Simulation summary

As measured, SnGe7 (alloy, Fd-3m) has a band gap of 0.46 eV (film, 295 K, photoluminescence peak).
Task: estimate the DFT (PBEsol) result for SnGe7 (tin germanide) (R3m) (+1.5% biaxial strain in the (0001) plane).
Answer: theoretical electronic band gap 0.00 eV

Q: What does HSE06+D3(BJ)-ATM give for LaScAl2O6 (I-42m) (at 1.5 GPa)?
A: The theoretical electronic band gap is 4.66 eV.

Q: What does rev-vdW-DF2 give for HfZr3O8 (hafnium zirconium oxide) (Amm2)?
A: The theoretical electronic band gap is 4.09 eV.

Q: What does DFT-LDA give for Sr2SnTiO6 (Pmm2)?
A: The theoretical electronic band gap is 2.16 eV.

Task: estimate the mBJ result for Ge5SnN8 (Pm).
Answer: theoretical electronic band gap 2.83 eV

Experimentally, Ba2BiTaO6 (R-3) has a band gap of 3.2 eV (film, 40 nm, optical absorption).
Q: What does DFT (PBEsol) give for Ba2BiTaO6 (barium bismuth tantalum oxide) (R-3) (+1% biaxial strain in the (0001) plane)?
A: The theoretical electronic band gap is 2.50 eV.

Q: What does DFT (PBEsol) give for Ga5P4Sb (I-4m2)?
A: The theoretical electronic band gap is 0.68 eV.

Task: estimate the DFT (PBEsol) result for In2GeSiO7 (Cm) (-1% uniaxial strain along [100]).
Answer: theoretical electronic band gap 2.48 eV